Calculated properties

r²SCAN gives the rubidium ytterbium hafnium fluoride RbYbHfF7 [No. 63] an interband ε2 at 3 eV of 0.18 and an interband ε2 at 5 eV of 0.22.

r²SCAN+rVV10 gives C13H14N2O [No. 2] a 2p orbital population per N atom (occupied states) of 3.5 and an occupied N 2p band center relative to the valence band maximum of -4.63 eV.

r²SCAN predicts that MgIn3Sn intermetallic [No. 14] has an orbital-resolved DOS at EF for In 5s (eV⁻¹ per In atom) of 0.11, an orbital-resolved DOS at EF for In 5p (eV⁻¹ per In atom) of 0.33, an orbital-resolved DOS at EF for Sn 5s (eV⁻¹ per Sn atom) of 0.087 and an orbital-resolved DOS at EF for Sn 5p (eV⁻¹ per Sn atom) of 0.41.

r²SCAN+rVV10 gives C5H5Br2N3 [No. 60] a mean atomic volume of 12 Å3/atom. As measured, it has a volume of 12.11 Å³/atom (293 K, diffraction).